{"compound": "InGaAsSb", "space_group": "R3m", "system": "at 4 GPa", "method": "PBE", "volume per atom [Å³/atom]": 27.7}
{"compound": "Cu3Ni", "space_group": "I4/mmm", "system": "+2% uniaxial strain along [100], other dimensions held", "method": "r2SCAN", "nearest-neighbor distance averaged over all atoms [Å]": 2.500, "shortest bond length from Cu to its first coordination sphere [Å]": 2.500, "longest Cu bond length in the first coordination shell [Å]": 2.553}
{"compound": "In8 S2 Se3 Te3", "space_group": "Pm", "method": "HSE06@PBE", "calculated bandgap energy [eV]": 0.90}
{"compound": "TaZrS3Te", "space_group": "P3m1", "method": "PBE+D3(BJ)", "volume per atom [Å³/atom]": 21.2}
{"compound": "Al1 As3 Ba3", "space_group": "Cmce", "system": "+2.25% shear strain between [010] and [001]", "method": "PBE+D3(BJ)", "hole eff. mass (directional harmonic avg.) [m0]": 0.785}
{"compound": "Mg3 O2 Se1", "space_group": "P3̄m1", "method": "SevenNet-0 (machine-learned potential)", "volume per atom [Å³/atom]": 13.0}
{"compound": "cubic Laves phase LaNi₂", "method": "PBE", "volume per atom [Å³/atom]": 16.7, "observed": "volume 15.86 Å³/atom (diffraction)"}
{"compound": "C2 Ge2 Si3 Zr1", "space_group": "Cmm2", "method": "PET-OMAD-S (machine-learned potential)", "volume per atom [Å³/atom]": 16.1}
{"compound": "HfO2", "space_group": "Pca21", "system": "+1% uniaxial strain along [100]", "method": "PBEsol", "remark": "without LO-TO splitting", "highest optical phonon frequency at Γ [cm⁻¹]": 735, "observed": "unstrained HfO2 (P21/c): highest zone-centre phonon 773 cm⁻¹ (Raman scattering)"}
{"compound": "La2 Mo1 N2 O2", "space_group": "P6̄m2", "method": "HSE06+D3(BJ)", "maximum local spin moment [μ_B]": 0.930}
{"compound": "Al1 In1 N3 Sc1", "space_group": "P3m1", "system": "-2.25% biaxial strain in the (10-10) plane, other dimensions held", "method": "LDA", "nearest-neighbor distance averaged over all atoms [Å]": 2.114, "shortest bond length from In to its first coordination sphere [Å]": 2.218, "longest In bond length in the first coordination shell [Å]": 2.263}
{"compound": "C1 K4 Se1 Zn1", "space_group": "R3m", "system": "-2% biaxial strain in the (0001) plane", "method": "PBE", "a [Å]": 5.425, "unit cell dimension c [Å]": 25.59, "density ρ [g/cm³]": 2.389, "nearest-neighbor distance averaged over all atoms [Å]": 2.679, "shortest bond length from K to its first coordination sphere [Å]": 2.851, "longest K bond length in the first coordination shell [Å]": 4.062}
{"compound": "Al3 As2 P1", "space_group": "I4̄m2", "method": "PET-OMAD-S (machine-learned potential)", "stiffness matrix element C44 [GPa]": 49.09, "VRH Poisson's ratio": 0.279, "HV (empirical estimate) [GPa]": 5.655, "longitudinal acoustic velocity (polycrystalline average) [km/s]": 6.093, "speed of sound (shear waves, polycrystal) [km/s]": 3.375, "ΘD (elastic) [K]": 399.3}
{"compound": "Au1 Cu1 In8 Mn2", "space_group": "P422", "system": "-1% uniaxial strain along [110]", "method": "PET-OMat-S (machine-learned potential)", "strain energy Es [meV/atom]": 0.505, "applied uniaxial stress (σ > 0 for tension) [GPa]": -0.754}
{"compound": "Pb1 S5 Sn4", "space_group": "I4/mmm", "system": "+1.6% biaxial strain in the (001) plane", "method": "MACE-MPA-0 (machine-learned potential)", "strain energy Es [meV/atom]": 5.081, "mean in-plane normal stress in the tension-positive convention [GPa]": 1.925}
{"compound": "ordered Ge₀.₇Si₀.₃", "space_group": "R3m", "system": "+1.5% uniaxial strain along [0001]", "method": "PBE", "average transverse strain [%]": -0.209}
{"compound": "ordered AlAs₀.₅Sb₀.₅", "space_group": "R3m", "system": "+0.75% biaxial strain in the (0001) plane", "method": "PBE+D3(BJ)", "lowest optical-branch frequency at the BZ center (negative for an imaginary mode) [cm⁻¹]": 59.03}
{"compound": "gamma-InSe", "space_group": "R3m", "system": "-3% uniaxial strain along [0001], other dimensions held", "method": "PBE+D3(BJ)", "remark": "without LO-TO splitting", "highest optical phonon frequency at Γ [cm⁻¹]": 225, "observed": "unstrained InSe (gamma (layered), R3m): highest zone-centre phonon 227 cm⁻¹ (Raman)"}
{"compound": "A15 V₃Co", "system": "+1.6% biaxial strain in the (001) plane", "method": "revTPSS", "remark": "doubtful", "electronic DOS in a window of about ±0.2 eV centered on the Fermi energy [states/eV per atom]": 0.748}
{"compound": "As6 B5 Ga1", "space_group": "Pmm2", "system": "-2% uniaxial strain along [001]", "method": "r2SCAN", "longest As bond length in the first coordination shell [Å]": 2.312, "average transverse strain [%]": 0.456}
{"compound": "Be3 Na2 S4", "space_group": "P6̄m2", "system": "-1.2% biaxial strain in the (0001) plane", "method": "PBEsol", "volume per atom [Å³/atom]": 19.5}
{"compound": "Cr", "space_group": "Im-3m", "method": "PET-OMAD-S (machine-learned potential)", "modulus of rigidity (Hill average) [GPa]": 92.89, "Hill-averaged Young's modulus [GPa]": 247.6, "stiffness matrix element C11 [GPa]": 429.6, "stiffness matrix element C12 [GPa]": 155.4, "stiffness matrix element C44 [GPa]": 71.24, "VRH Poisson's ratio": 0.333, "observed": "shear modulus 115 GPa (293 K, isotropic aggregate), Young's modulus 290 GPa (bcc, 293 K), C11 350 GPa (bcc), C12 67.8 GPa (bcc, single crystal, 298 K, adiabatic), C44 100.8 GPa (bcc, single crystal, 298 K, adiabatic), Poisson's ratio 0.21 (293 K)"}
{"compound": "PbTe (lead telluride)", "space_group": "Fm3̄m", "method": "PBEsol", "ΘD (elastic) [K]": 185.5, "observed": "Debye temperature 125 K (cubic, single crystal)"}
{"compound": "Cu", "space_group": "Fm-3m", "method": "PBE+D3(BJ)", "electronic DOS in a window of about ±0.2 eV centered on the Fermi energy [states/eV per atom]": 0.293, "average vF [10⁵ m/s]": 11.07}